Simulation summary

We ran r²SCAN on Pt2MnSc in I4/mmm and found that its atomic volume is 16.1 Å3/atom.
We ran HSE on SnGe4Pb7 in P3m1 and found that its atomic volume is 28.3 Å3/atom.
When Zn3BeTe4 in P-43m (biaxially strained by -3% in the (001) plane) is calculated with GGA-PBEsol, the strain energy is 12.39 meV atom⁻¹ and the average of the two in-plane principal stresses (tension taken as positive) is -2.494 GPa.
When Al7Cu2 in P-31m is calculated with HSE, the computed band gap is 0.00 eV.
When KIrSe2 in P-3m1 is calculated with optB88-vdW, the E_form is -0.66 eV atom⁻¹.
We ran HSE on Y3CoAl3Si2 in P-62m and found that its E_form is -0.74 eV atom⁻¹.
When Lu3ScS4F4 in I4mm is calculated with MVS, the effective mass of electrons is 0.46 m_0.
When WZ indium monophosphide (uniaxial strain ε = -1.6% along [11-20]) is calculated with GFN1-xTB (tight binding), the atomic volume is 26.5 Å3/atom. Experiment gives unstrained InP (F-43m) a volume of 25.03 Å³/atom (diffraction).
When Ca2H2BrI in P4mm is calculated with PET-MAD-S 1.6+D3(BJ) (machine-learned potential), the atomic volume is 21.0 Å3/atom.
We ran AM05 on AlRu3Ti2 in P4/mmm (biaxially strained by +2.4% in the (001) plane) and found that its density of states N(E) averaged over approximately EF ± 0.2 eV is 0.473 states/eV per atom, its strain energy is 21.03 meV atom⁻¹ and its average of the two in-plane principal stresses (tension taken as positive) is 10.20 GPa.
We ran r²SCAN on wurtzite gallium monoarsenide and found that its softest optical mode frequency at q = 0 (negative if unstable) is 60.83 1/cm.
When CuPd3 in P63/mmc is calculated with HSEsol+SOC, the softest optical mode frequency at q = 0 (negative if unstable) is 81.36 1/cm.
When MgGeSb2O8 in C2/m is calculated with HSE, the computed band gap is 2.52 eV.
We ran r²SCAN on Pb3Sn3Se2Te4 in C2/m (-3% biaxial strain in the (010) plane) (remark: doubtful: differences from other cells or methods may come from unequal k-meshes, smearings or other settings; without LO-TO splitting) and found that its highest Γ-point phonon frequency is 132 1/cm.
When ZnBeSi2Sb4 in I-4 is calculated with GGA-PBEsol, the hole effective mass mh* harmonically averaged over directions is 0.144 m_0, the Voigt–Reuss–Hill shear modulus is 36.43 GPa, the E_Hill is 90.75 GPa, the c11 is 93.81 GPa and the c12 is 42.38 GPa.
When V2ScLuO8 in I-4m2 is calculated with HISS (remark: without LO-TO splitting), the highest Γ-point phonon frequency is 997 1/cm.
We ran Stillinger-Weber (force field) on CdHgZnSe3 in Imm2 and found that its atomic volume is 26.1 Å3/atom.
We ran WC on copper(II) metavanadate (CuV2O6) in P-1 (uniaxial strain ε = +0.5% along [001]) and found that its maximum spin magnetic moment on a single atom is 0.551 μ_B. As measured, CuV2O6 (P-1) has an ordered moment of 0.72 μB (for Cu, assuming one of two possible magnetic structures, extrapolated to 0 K, by neutron diffraction, on a powder).
We ran r²SCAN+SOC on LaInO3 in P63/mmc (-3% uniaxial strain along [11-20], other dimensions held) and found that its strain energy is 9.734 meV atom⁻¹ and its stress along the uniaxial loading direction (positive for tension) is -6.760 GPa.
We ran HISS on Ag6S2Se in I4/mmm and found that its atomic volume is 20.7 Å3/atom.
We ran GW (G₀W₀@r²SCAN) on copper(I) tetracyanoborate (CuBC4N4) in P-43m (biaxially strained by -2.4% in the (001) plane) and found that its computed band gap is 5.09 eV.
We ran GGA-PBEsol on tetragonal zirconium oxide (pressure: 15 GPa) and found that its bulk modulus is 266 GPa. Experiment gives ZrO2 (phase not stated) at ambient pressure a bulk modulus of 212 GPa.
We ran GGA-PBEsol on Bi3Rb3Te2SSe3 in Cm (in the K3Bi3Te2SSe3 lattice) (remark: without LO-TO splitting) and found that its highest Γ-point phonon frequency is 202 1/cm.
We ran TM on ordered Ga0.2Al0.8As0.2Sb0.8 in R3m and found that its atomic volume is 27.7 Å3/atom.